- NaNbS2 in P63/mmc, +3% biaxial strain in the (10-10) plane: DFT (PBEsol) volume 18.4 Å³/atom; vs observed: unstrained NaNbS2 (P63/mmc): volume 17.81 Å³/atom (diffraction)